First-principles data

| compound | symmetry | system | method | remark | result | lab value |
|---|---|---|---|---|---|---|
| elpasolite Cs2AgInCl6 | - | - | r²SCAN+rVV10 | - | formation energy per atom -1.75 eV per atom | - |
| RuGa2 | Fddd | - | optB88-vdW | - | formation energy per atom -0.33 eV per atom | formation enthalpy -123 kJ/mol (powder, high-temperature direct synthesis calorimetry) |
| CsCl-type NH4Cl | P-43m | - | PBE | - | formation energy per atom -0.61 eV per atom | NH4Cl (solid, Pm-3m): formation enthalpy -314.4 kJ/mol (298 K) |
| B1 LiCl | - | - | r²SCANh | - | computed E_g (direct) 8.01 eV | band gap 9.33 eV |
| rhombohedral Bi2Te3 | R-3m | - | r²SCAN+D4 | - | bulk modulus 26 GPa | bulk modulus 28.1 GPa (powder, equation-of-state fit below 3.2 GPa) |
| wolframite-type MgMoO4 | - | - | BLYP | - | a-axis lattice constant 4.763 Å; b-axis lattice constant 5.839 Å; c-axis length 4.974 Å; crystallographic angle β 90.12 deg | - |
| Ba2YCu4O8 | Cmmm | - | r²SCAN+D3 | - | C33 203 GPa; C44 18.6 GPa; C66 61.3 GPa | - |
| benitoite (BaTiSi3O9) | - | - | r²SCAN+D3 | - | formation energy per atom -3.23 eV per atom | - |
| Bi2I4O13 | P212121 | - | PBE+D3 | - | volume per atom 15.9 Å^3/atom | volume 15.62 Å³/atom (163 K, diffraction) |
| full-Heusler Co2TiGa | - | - | vdW-DF2 | - | local spin moment on Co 0.65 μB | - |
| L12 TaRh3 | - | - | revTPSS | - | volume per atom 14.2 Å^3/atom | volume 14.38 Å³/atom (diffraction) |
| Na2W2O7 | Cmce | - | PBEsol | - | formation energy per atom -2.19 eV per atom | formation enthalpy -574.8 kcal/mol (298 K) |
| demicheleite-(I) (BiSI) | Pnma | - | HSE06+D3 | - | formation energy per atom -0.48 eV per atom | formation enthalpy -120 kJ/mol (at 298 K, by electromotive force measurements) |
| FeOCl | Pmmn | - | PBE0, Reuss's bound, as under hydrostatic pressure | - | bulk modulus 3 GPa | bulk modulus 45 GPa (FeOCl type, 6 K, XRD equation of state) |
| α-Al2O3 | R-3c | - | vdW-DF3-opt2 | - | a-axis lattice constant 4.787 Å; c-axis length 13.042 Å | a = 4.759, c = 12.989 Å (α, corundum (ruby), single crystal, ruby, about 0.05% Cr2O3) |
| Cd12Ge17B8O58 | P-4 | - | vdW-DF3-opt2 | - | formation energy per atom -1.84 eV per atom | - |
| AgPd(IO3)3 | P-1 | - | r²SCANh | - | computed band gap E_g 2.90 eV | - |
| AlB2-type LuB2 | - | - | r2SCAN | - | c-axis length 3.699 Å | a = 3.246, c = 3.704 Å (hexagonal) |
| BaMgF4 | Cmc21 | on the r2SCAN+rVV10 structure | r2SCAN | - | ε_∞ 2.25 | - |
| chalcopyrite CuFeS2 | - | - | PBE | - | a-axis lattice constant 5.261 Å; c-axis length 10.378 Å | a = 5.25 Å (chalcopyrite, 298 K) |
| rock-salt KCl | Fm-3m | - | PBEsol | - | formation energy per atom -2.00 eV per atom | formation enthalpy -2.264 eV/atom (NaCl type, 298 K) |
| Nd10OSe14 | I41/acd | - | MS2 | - | volume per atom 25.1 Å^3/atom | volume 25.10 Å³/atom (293 K, diffraction) |
| Nb4AlC3 | P63/mmc | - | vdW-DF2 | - | C33 305 GPa; C44 139 GPa; C66 130 GPa | - |
| Tl6SeI4 | P4/mnc | on the r2SCAN+rVV10 structure | G0W0 and the Wannier-Mott model, for the lowest exciton, which may be dark or indirect | with the binding by the Wannier–Mott model | computed optical band gap 2.44 eV | band gap 1.86 eV |